First-principles data

## tetragonal FePtNi$_{6}$ intermetallic (#123)
DFT-PBE results
magnetization M: 0.9 μB/atom

## monoclinic RuCo$_{5}$ intermetallic (#10), -0.5% uniaxial strain along [010]
DFT-PBE results
magnetization M: 1.4 μB/atom

## tetragonal NaSr$_{2}$LaTi$_{4}$O$_{12}$ (#111), +0.8% biaxial strain in the (001) plane
DFT-PBE results
calculated lowest direct bandgap: 1.833 eV

## CdZnSi2O6 (R3)
CHGNet 0.3.0 (machine-learned potential) results
volume: 11 Å^3/atom

## trigonal CoAl$_{2}$ intermetallic (#164), at 2 GPa
DFT-PBEsol results
a-axis lattice constant: 2.743 Å
c: 6.038 Å
density ρ: 4.766 g/cm³
mean distance to the closest neighbouring atom: 2.419 Å
min. Co–1NN distance: 2.419 Å
maximum distance from Co to its first-shell neighbors: 2.419 Å

## anatase-type ZrO$_{2}$ (#141), -3% biaxial strain in the (110) plane
DFT-PBEsol results
strain perpendicular to the (110) plane: 3.834 %

## orthorhombic silver palladium oxide Ag$_{2}$PdO$_{2}$ (#71), +3.6% biaxial strain in the (001) plane
DFT-PBE results
a-axis lattice constant: 3.154 Å
unit-cell parameter b: 4.730 Å
c: 9.790 Å
density ρ: 8.053 g/cm³
mean distance to the closest neighbouring atom: 2.191 Å
min. Pd–1NN distance: 2.075 Å
measured: Ag2PdO2 (Immm): a = 3.008 Å (X-ray powder diffraction, on the paper's own axes)

## trigonal indium gallium scandium nitride In$_{4}$GaSc$_{3}$N$_{8}$ (#156)
PET-OMAD-S (machine-learned potential) results
elastic constant C$_{44}$: 47.12 GPa
Poisson's ratio (Hill): 0.340
polycrystalline longitudinal sound velocity: 6.123 km s⁻¹
aggregate shear-wave velocity V$_{S}$: 3.014 km s⁻¹
Debye temperature Θ$_{D}$ from the average sound velocity: 413.6 K

## trigonal lanthanum lutetium oxide LaLuO$_{3}$ (#164), at 6 GPa
PBE0@PBE results
calculated band gap: 6.2 eV
measured: LaLuO3 (perovskite, Pnma) at ambient pressure: optical gap = 5.6 eV

## cubic MnZrF$_{6}$
DFT-PBEsol results
largest local spin magnetic moment μ$_{spin}$: 4.571 μB

## trigonal SiC (#156), +3% uniaxial strain along [0001]
DFT-PBEsol results
lowest optical phonon frequency at Γ (imaginary shown as negative): 161.5 cm-1
average ε$_{∞}$: 7.261
long-wavelength index of refraction (isotropic average): 2.695
birefringence (n$_{e}$ − n$_{o}$): 0.092
measured: unstrained SiC (phase not stated): size of the birefringence = 0.043 (visible); unstrained SiC (α): electronic permittivity = 6.7 (from n squared); unstrained SiC (α, 6H, P63mc): refractive index = 2.67

## Heusler AuCuZn2 (Fm-3m)
r2SCAN+D3(BJ) results
calculated band gap: 0.0 eV

## trigonal tin phosphide SnP (#164)
PBE+D3(BJ) results
E$_{f}$: 0.0 eV/atom

## Nb$_{2}$SSe$_{3}$, ultrathin sheet
DFT-PBE results
N(E) within ~0.2 eV of E$_{F}$: 0.834 states/eV per atom

## fluorite CdF2 (Fm-3m), -3.6% biaxial strain in the (001) plane
DFT-PBEsol results
static dielectric constant ε$_{0}$: 8
measured: unstrained CdF2 (Fm-3m): static permittivity = 8.33 (300 K, 100 kHz to 10 MHz)

## delafossite YCuO2 (R-3m), +1% uniaxial strain along [0001]
GW (G₀W₀@PBE) results
calculated lowest direct bandgap: 3.755 eV

## rhombohedral Mg$_{2}$SiGeO$_{6}$ (#146)
PET-OMat-S (machine-learned potential) results
lowest optical phonon frequency at Γ (imaginary shown as negative): 227.7 cm-1

## rhombohedral calcium zinc copper oxide Ca$_{8}$ZnCuO$_{10}$ (#166)
DFT-PBE results
density ρ: 3.829 g/cm³
mean distance to the closest neighbouring atom: 2.351 Å
a-axis lattice constant: 3.373 Å
c: 80.51 Å
average nearest-neighbor distance at the 6-coordinate Cu site: 2.230 Å

## zinc-blende CdSe (F-43m)
DFT-PBE results
a-axis lattice constant: 6.202 Å
density ρ: 5.328 g/cm³
mean distance to the closest neighbouring atom: 2.686 Å
measured: a = 6.05 Å (sphalerite, 298 K), density = 5.7 g/cm³ (zincblende, 300 K)

## monoclinic W$_{7}$Mo intermetallic (#12), +1.2% biaxial strain in the (001) plane
DFT-r2SCAN results
a-axis lattice constant: 5.548 Å
unit-cell parameter b: 9.064 Å
c: 5.445 Å
density ρ: 17.82 g/cm³
mean distance to the closest neighbouring atom: 2.722 Å
min. W–1NN distance: 2.720 Å

## trigonal TiSnS$_{2}$Se$_{2}$ (#156)
PBE+D3(BJ) results
a-axis lattice constant: 3.604 Å
c: 11.62 Å
density ρ: 4.935 g/cm³
mean distance to the closest neighbouring atom: 2.546 Å

## trigonal magnesium zinc oxide Mg$_{3}$Zn$_{5}$O$_{8}$ (#156), P3m1 order with 12% unlike pairs
PBE+D3(BJ) results
remark: doubtful: it includes the strain energy of another functional's geometry
E$_{f}$: -1.9 eV/atom

## cubic AuGa$_{3}$ intermetallic (#223), at 5 GPa
SevenNet-l3i5 (machine-learned potential) results
volume: 18 Å^3/atom

## Ga2AlSb3 (I-4m2)
DFT (LDA) results
hole effective mass m$_{h}$* harmonically averaged over directions: 0.082 m_e
G$_{Hill}$: 33.74 GPa
Young's modulus (Voigt–Reuss–Hill average): 84.34 GPa
elastic constant C$_{11}$: 107.0 GPa
elastic constant C$_{12}$: 21.39 GPa